cubic Ce₂ZnZrO₆ (#225) by HSE06 hybrid DFT => calculated E_gap 3.35 eV
orthorhombic CdTiO₂Cl₂ (#25) by PBE+D3(BJ) => calculated E_gap 2.17 eV
cubic Hf₅SiN₈ (#216) by HSE06@PBE => calculated E_gap 2.22 eV
orthorhombic HfSnO₄ (#65), biaxial ε_∥ = -0.8%, (100) plane by PBE0@PBE => calculated E_gap 4.74 eV
cubic thallium hexachlorostannate (#225), biaxial ε_∥ = -0.8%, (110) plane by HSE06@PBE => calculated E_gap 3.70 eV
stishovite (silicon(IV) oxide) by DFT (PBE) => calculated E_gap 5.12 eV; vs measured: optical gap = 8.75 eV (single crystal, 290 K, optical absorption threshold)
cubic Cu₂PdSn (#225) by DFT (PBEsol) => calculated E_gap 0.00 eV
tetragonal SnSiC₂ (#115) by HSE06@PBE => calculated E_gap 1.93 eV
trigonal magnesium silicon nitride (#156), biaxial ε_∥ = +1%, (0001) plane by GW (G0W0 from PBE) => calculated E_gap 2.64 eV; vs measured: unstrained MgSiN2 (Pna21): band gap = 5.6 eV (X-ray emission and absorption)
rhombohedral InGaNAs (#160), +1.12% shear deformation between [0001] and [11̄00] by r2SCAN+rVV10 => calculated E_gap 0.00 eV
trigonal CrMoN₂ (#164), +2.4% (0001) biaxial strain, out-of-plane dimension fixed by r2SCAN meta-GGA (remark: doubtful) => calculated E_gap 0.00 eV
monoclinic Ga₄Al₂Sb₂PN₃ (#6) by DFT (PBE) => calculated E_gap 0.00 eV
2H-tungsten(IV) selenide (#194), biaxial ε_∥ = +2.4%, (0001) plane by optB88-vdW => calculated E_gap 0.80 eV; vs measured: unstrained WSe2 (P63/mmc): band gap = 1.25 eV (an indirect gap, at an unstated temperature)
Ga3AlSbPAs2 (Pm), -1.5% biaxial strain in the (001) plane by PBE0@PBE => calculated E_gap 1.84 eV
Pb10S9Se (C2/m), +4.5% uniaxial strain along [001], other dimensions held by r2SCAN+rVV10 (remark: doubtful: the cells may differ in a second way, such as a distortion that only some of them made, so their differences needn't come from the stated change) => calculated E_gap 0.69 eV
rhombohedral Mg₂TiGeO₆ (#146) by PBEsol0 => calculated E_gap 5.57 eV
monoclinic ScInGa₂O₆ (#8) by DFT (PBE) => calculated E_gap 1.90 eV
InGa2As3 (I-4m2), +2.4% biaxial strain in the (001) plane, other dimensions held by DFT (PBE) => calculated E_gap 0.00 eV
monoclinic Ba₃Cd₂Sb₄ (#12), uniaxially strained by +2% along [010] by DFT (PBE) => calculated E_gap 0.00 eV
tetragonal Ga₂Al₃P₅ (#119), under 4.5 GPa by SCAN => calculated E_gap 1.76 eV
hexagonal LaCl3 (P63/m) by PBE0 => calculated E_gap 6.44 eV; vs measured: band gap = 7.0 eV
PbHgSe2 (R3m), on the lattice of PbHgTe2 by revPBE+D3(BJ) (remark: doubtful: the gap is so narrow that the bands may be crossed or inverted) => calculated E_gap 0.13 eV
trigonal Sn₃Ge₅ (#156), uniaxially strained by +0.75% along [112̄0] by DFT (PBEsol) => calculated E_gap 0.00 eV
Lu2GaBiO6 (P-6m2) by PBE0@PBE => calculated E_gap 2.84 eV